{"formula": "MgSiO3 post-perovskite", "case": "Ge_{Mg} defect, on 1 of 6 sublattice sites", "xc": "hybrid DFT (HSE06)", "ΔE_sub [eV]": 5.40}
{"formula": "tin oxide SnO", "case": "N_{O} defect in a sheet, doped with 12.5% nitrogen", "xc": "DFT-PBEsol", "work function [eV]": 4.96}
{"formula": "Ge2SSe", "sg": "P3m1, trigonal", "case": "Sb_{Se} defect, on 1 of 9 sublattice sites", "xc": "DFT (LDA)", "remark": "doubtful: it includes the strain energy of another functional's geometry", "ΔE_sub [eV]": 0.84}
{"formula": "TiSn3S4Te4", "sg": "Cm", "xc": "DFT (r2SCAN)", "a-axis length [angstrom]": 13.41, "b [angstrom]": 7.828, "cell parameter along the c axis [angstrom]": 7.711}
{"formula": "intermetallic Ti2InAl", "sg": "P4/mmm, tetragonal", "xc": "DFT (r2SCAN)", "formation energy [eV/atom]": -0.36}
{"formula": "Zr6RuIn", "sg": "R-3", "xc": "MACE-MPA-0 (machine-learned potential)", "formation energy [eV/atom]": -0.20}
{"formula": "K2PbSeTe", "sg": "P2_1/m, monoclinic", "xc": "DFT-PBEsol", "remark": "without LO-TO splitting", "highest phonon wavenumber at q = 0 (without LO–TO splitting) [cm^-1]": 188}
{"formula": "Cu4C4N4SeS3", "sg": "R3m, rhombohedral", "xc": "DFT (r2SCAN)", "hole effective mass (harmonic mean over directions) [m₀]": 0.658, "CuCNS–CuCNSe mixing energy (R3m endmembers as reference) [meV per atom]": 1.202}
{"formula": "intermetallic Zr2TiGa2", "sg": "P4/mbm, tetragonal", "xc": "HISS", "D(E) averaged from about 0.2 eV below to about 0.2 eV above E_F [states/eV per atom]": 0.308, "spin polarisation of the electronic states near the Fermi level [%]": 16.31, "largest atomic spin magnetic moment [μ_B]": 1.454}
{"formula": "La2AgGa2", "sg": "P4/mbm", "case": "(100) surface, 7.1 Å film", "xc": "DFT (r2SCAN)", "work function [eV]": 2.88}
{"formula": "alpha-cristobalite BeF2", "sg": "P41212", "case": "O substituting for F, 1 in 16", "xc": "hybrid DFT (HSE06)", "ΔE_sub [eV]": 3.85}
{"formula": "InAl7P4As4", "sg": "Pm, monoclinic", "case": "Ge_{P} defect (site 2 of 4), on 1 of 16 sublattice sites", "xc": "DFT (r2SCAN)", "a-axis length [angstrom]": 6.882, "b [angstrom]": 3.974, "cell parameter along the c axis [angstrom]": 13.12, "average distance from the dopant site to its 4 nearest neighbors [angstrom]": 2.441, "change in average atomic volume [%]": 0.517}
{"formula": "intermetallic TiFeCuAl", "sg": "F-43m, cubic", "case": "(110)-oriented surface, 8.3 Å thick film", "xc": "DFT-PBEsol", "remark": "doubtful", "net magnetization [μB per atom]": 0.03}
{"formula": "La5Pd5Zn2", "sg": "C2/m", "case": "neutral Pd-on-Zn antisite, 36-atom cell", "xc": "DFT-PBEsol", "D(E) averaged from about 0.4 eV below to about 0.4 eV above E_F [states/eV per atom]": 0.652}
{"formula": "rhodium aluminum boride Rh6Al2B", "sg": "Fm-3m, cubic", "xc": "optB88-vdW", "remark": "doubtful: it includes the strain energy of another functional's geometry", "formation energy [eV/atom]": -0.47}
{"formula": "InAl3As2P2", "sg": "Pmm2, orthorhombic", "xc": "GFN1-xTB (tight binding)", "Voigt–Reuss–Hill shear modulus [GPa]": 26.81, "Hill-averaged Young's modulus [GPa]": 71.00, "InAl3As4–InAl3P4 mixing energy (Pmm2 endmembers as reference) [meV per atom]": -23.40, "Poisson's ratio from the Hill-averaged bulk and shear moduli": 0.324, "calculated Vickers hardness (empirical relation) [GPa]": 4.048, "polycrystalline P-wave velocity [km/s]": 5.246}
{"formula": "Mg2LaPt2", "sg": "Fmmm", "xc": "hybrid DFT (HSE06)", "calculated band-gap energy [eV]": 0.00}
{"formula": "KAcSeTe", "sg": "R3m, rhombohedral", "xc": "DFT (r2SCAN)", "calculated direct gap E_g,dir [eV]": 2.754}
{"formula": "BaIrSbO6", "sg": "P312, trigonal", "case": "(11-20)-oriented surface, 10.6 Å thick film", "xc": "DFT (r2SCAN)", "electron affinity (EA) [eV]": 5.12}
{"formula": "intermetallic FeGa2Al6", "sg": "P-62m, hexagonal", "case": "(10-10)-oriented surface, 6.1 Å thick film", "xc": "DFT (r2SCAN)", "work function [eV]": 4.28}
{"formula": "barium zirconium oxide BaZrO3", "sg": "I4/mcm, tetragonal", "xc": "evGW@r2SCAN", "calculated largest energy gap near the Fermi level [eV]": 4.838, "calculated ε(lowest unoccupied) − ε(highest occupied) [eV]": 4.838, "observed": "BaZrO3 (Pm-3m): band gap 4.93 eV (powder, diffuse reflectance)"}
{"formula": "Ag16SiGe", "sg": "C2/m, monoclinic", "xc": "GFN1-xTB (tight binding)", "mean atomic volume [Å3/atom]": 18.5}
{"formula": "A15 V3Sn", "sg": "Pm-3n, cubic", "case": "Mo_{V} defect, doped with 4.17% molybdenum", "xc": "hybrid DFT (HSE06)", "D(E) averaged from about 0.4 eV below to about 0.4 eV above E_F [states/eV per atom]": 0.827}
{"formula": "PdAgF4", "sg": "P21/c", "case": "neutral Pd-on-Ag antisite, 24-atom cell, from the pure elements", "xc": "hybrid DFT (HSE06)", "remark": "doubtful: it includes the strain energy of another functional's geometry", "E_f [eV]": -0.12}